DFT results

r2SCAN predicts that Mg2RhIn5 (space group P4/mmm) has a magnetic moment of 0.00 Bohr magnetons per atom.
r2SCAN+rVV10 predicts that AgAuI4 (space group #15) has a magnetic moment of 0.00 Bohr magnetons per atom.
HSE06 predicts that Ca4GdO(BO3)3 (space group Cm) has a magnetic moment of 0.00 Bohr magnetons per atom.
PBE0 gives Ba15PbO4F24 (space group #8) a magnetic moment of 0.00 Bohr magnetons per atom.
r2SCAN predicts that Lu5S2 (space group #15) has a magnetic moment of 0.00 Bohr magnetons per atom.
HSE06+D3 gives K2PbO3 (space group #36) a magnetic moment of 0.00 Bohr magnetons per atom.
r2SCAN+U gives Na3MoO4 (space group #2) (remark: the magnetic order is undecided) a magnetic moment of 0.12 Bohr magnetons per atom.
r2SCAN predicts that Sc3In5 (space group #65) has a magnetic moment of 0.00 Bohr magnetons per atom.
r2SCAN+U predicts that MgCo2Mn2O8 (space group #44) has a magnetic moment of 0.00 Bohr magnetons per atom.
r2SCAN predicts that SmCu4P2 (space group P42/mnm) (remark: 4f moments left out) has a magnetic moment of 0.00 Bohr magnetons per atom.
r2SCAN predicts that Ni9O10 (space group P-1) has a magnetic moment of 0.00 Bohr magnetons per atom.
r2SCAN predicts that V2C (space group Pbcn) has a magnetic moment of 0.00 Bohr magnetons per atom.
r2SCAN+rVV10 predicts that Mg3Hg12RuS16 (space group #42) has a magnetic moment of 0.00 Bohr magnetons per atom.
r2SCAN predicts that Sc5Rh4Si10 (space group #127) has a magnetic moment of 0.00 Bohr magnetons per atom.
r2SCANh predicts that TiGe11N16 (space group #6) has a magnetic moment of 0.00 Bohr magnetons per atom.
r2SCAN+rVV10 gives AgAlSiSe4 (space group #82) a magnetic moment of 0.00 Bohr magnetons per atom.
r2SCAN+D4 predicts that Ta3Te4Se2 (space group #12) has a magnetic moment of 0.00 Bohr magnetons per atom.
r2SCAN predicts that Pr3MgIn2 (space group P-3m1) (remark: 4f moments left out) has a magnetic moment of 0.00 Bohr magnetons per atom.
r2SCAN gives Ce2RhGe3 (space group #25) a magnetic moment of 0.15 Bohr magnetons per atom.
r2SCAN gives SrMgH4 (space group #36) a magnetic moment of 0.00 Bohr magnetons per atom.
rev-vdW-DF2 predicts that BiTe2 (space group #12) has a magnetic moment of 0.00 Bohr magnetons per atom.
r2SCAN gives AgNb2Se4 (space group #156) a magnetic moment of 0.00 Bohr magnetons per atom.
HSEsol predicts that Al32BiSb15P16 (space group #82) has a magnetic moment of 0.00 Bohr magnetons per atom.
r2SCAN gives alpha-Sr2Cu(BO3)2 (remark: the magnetic order is undecided) a magnetic moment of 0.09 Bohr magnetons per atom.
r2SCAN+rVV10 gives ScSb3Te6 (space group R-3m) a magnetic moment of 0.00 Bohr magnetons per atom.
r2SCAN+rVV10 predicts that CaCuZn3 (space group Cmcm) has a magnetic moment of 0.00 Bohr magnetons per atom.
HSE06+D3 gives Cd2TeSe (space group P-4m2) a magnetic moment of 0.00 Bohr magnetons per atom.
As measured, Fe3Sn (P63/mmc) has a net moment of 1.7 μB/atom (at 2 K, by SQUID magnetometry, on a single crystal). PBEsol predicts that Fe3Sn (space group P63/mmc) has a magnetic moment of 1.64 Bohr magnetons per atom.
r2SCAN+rVV10 gives Ag2ZnSiSe4 (space group #82) a magnetic moment of 0.00 Bohr magnetons per atom.
r2SCAN predicts that Ca2MgZn (space group #225) has a magnetic moment of 0.00 Bohr magnetons per atom.
r2SCAN predicts that PtAs (space group #164) has a magnetic moment of 0.00 Bohr magnetons per atom.
r2SCAN+rVV10 predicts that Ba2PtSn6 (space group #164) has a magnetic moment of 0.00 Bohr magnetons per atom.